monoclinic Mg3Pb5Se2Te6 [Cm] / LDA / electron band mass: 0.25 mₑ
monoclinic ordered InP0.75As0.25 [Cm], +0.5% biaxial strain in the (010) plane / PBEsol / mean atomic volume: 26.2 A^3/atom
tetragonal strontium titanate [P4mm] / MACE-MPA-0 (machine-learned potential) / mean atomic volume: 12.3 A^3/atom [observed: SrTiO3 (Pm-3m): volume 11.91 Å³/atom (diffraction)]
orthorhombic Cd2ZnSeTe2 [Imm2] / PBE / mean atomic volume: 31.8 A^3/atom
rhombohedral PbZnSSe [R3m] / PBEsol (remark: doubtful: the cell is unstable against strain in DFT) / c11: 56.32 GPa / c12: 35.80 GPa / c13: 29.97 GPa / c33: 67.36 GPa / c44: -22.57 GPa
orthorhombic ordered TiSi0.5Ge0.5 [Immm] / PET-OMAD-S (machine-learned potential) / K_0: 127 GPa
tetragonal vanadium nickel tin antimonide (V10NiSnSb4) [I422] / PBE / largest on-site spin moment: 0.000 Bohr magnetons
orthorhombic MnFe2Pt4Ni5 intermetallic [Pmm2], -3% uniaxial strain along [100] / PET-OMat-S (machine-learned potential) / mean atomic volume: 12.7 A^3/atom
benitoite (BaTiSi3O9), -0.5% biaxial strain in the (10-10) plane / r2SCAN / strain energy per atom: 0.547 meV/atom / average in-plane stress (tensile positive): -1.168 GPa
NbVO5 [Cm], -1.2% biaxial strain in the (010) plane / PBEsol / strain energy per atom: 2.780 meV/atom / average in-plane stress (tensile positive): -2.702 GPa
Ta2CrC3 [Immm] / PBE / DOS within ~0.2 eV of E_F: 0.296 states/eV per atom / spin polarization near the Fermi level: 6.20 % / largest on-site spin moment: 2.251 Bohr magnetons
rock-salt titanium carbide [Fm-3m] / PBE / a-axis lattice constant: 4.336 Å / volumetric mass density: 4.880 g/cc / average nearest-neighbor distance: 2.168 Å [observed: a = 4.329 Å (face-centred cubic), density 4.91 g/cm³ (293 K)]